Calculated properties

Q: What does PET-OMat-S (machine-learned potential) give for cubic RbLiTa2O6 (Fm-3m, no. 225) (at p = 10 GPa)?
A: The mean atomic volume is 12.3 Å³/atom.

Q: What does DFT (LDA) give for trigonal Nb3CS2 (P-3m1, no. 164) (remark: doubtful: it includes the strain energy of another functional's geometry)?
A: The formation enthalpy is -0.89 eV atom⁻¹.

Q: What does DFT-r2SCAN give for trigonal ordered ReS1.5Te0.5 (P3m1, no. 156)?
A: The net spin moment is 0.10 μ_B/atom.

Q: What does DFT-PBEsol give for orthorhombic W2MoCrC4 (Pmm2, no. 25) (-1.5% isotropic strain within the (001) plane)?
A: The longest Cr–X distance (X = first-shell neighbor) is 2.110 angstrom and the strain perpendicular to the (001) plane is 0.993 %.

Task: estimate the DFT (LDA) result for 6H-silicon carbide (P6_3mc, no. 186) (starting from P63mc structure 2) (remark: doubtful: it includes the strain energy of another functional's geometry).
Answer: formation enthalpy -0.27 eV atom⁻¹
In the lab, it shows a formation enthalpy of -65.2 kJ/mol (6H, 298 K).

Q: What does DFT-PBEsol give for MgZn4S4Se (R3m) (+1.5% uniaxial strain along [1-100], other dimensions held)?
A: The direction-averaged hole mass m_h (harmonic mean) is 0.414 m0, the energy difference ΔE with respect to the unstrained lattice is 1.726 meV atom⁻¹ and the σ_uniaxial (tensile > 0) is 1.657 GPa.

Q: What does r2SCAN+rVV10 give for trigonal ordered Ge0.75Sn0.25 (P3m1, no. 156)?
A: The theoretical energy gap is 0.00 eV.

Q: What does PW91 give for trigonal ordered Ga0.5Al0.5N (P3m1, no. 156) (+0.5% isotropic strain within the (0001) plane) (remark: doubtful: it includes the strain energy of another functional's geometry)?
A: The energy difference ΔE with respect to the unstrained lattice is -3.910 meV atom⁻¹.

Q: What does WC give for Mg3HgF8 (C2/m)?
A: The formation enthalpy is -3.10 eV atom⁻¹.

Task: estimate the DFT-PBEsol result for trigonal CdMg3S3Te (P3m1, no. 156) (+1% isotropic strain within the (0001) plane).
Answer: direction-averaged hole mass m_h (harmonic mean) 0.464 m0, energy difference ΔE with respect to the unstrained lattice 1.198 meV atom⁻¹ and half-trace of the in-plane stress tensor (compression negative) 0.797 GPa

Task: estimate the LAK result for WMoN2 (P-6m2).
Answer: mean atomic volume 10.3 Å³/atom

Task: estimate the PBE+D3(BJ) result for trigonal GaScO3 (P3m1, no. 156).
Answer: theoretical energy gap 1.73 eV

Task: estimate the DFT-PBEsol result for tetragonal barium titanate (P4mm, no. 99) (uniaxial strain ∥ [100]: -0.5%).
Answer: theoretical energy gap 1.78 eV
When unstrained BaTiO3 (perovskite, P4mm) is measured, the band gap is 3.3 eV (approximate).

Q: What does MS2 give for WHf2SiO8 (P2)?
A: The formation enthalpy is -2.85 eV atom⁻¹.

Q: What does vdW-DF give for HfO2 (Pca21) (-0.8% uniaxial strain along [010])?
A: The mean atomic volume is 11.6 Å³/atom.
In experiments on unstrained HfO2 (P21/c), the volume is 11.53 Å³/atom (diffraction).

Q: What does DFT-PBE give for monoclinic V2CrTa3C6 (C2/m, no. 12)?
A: The net spin moment is 0.12 μ_B/atom.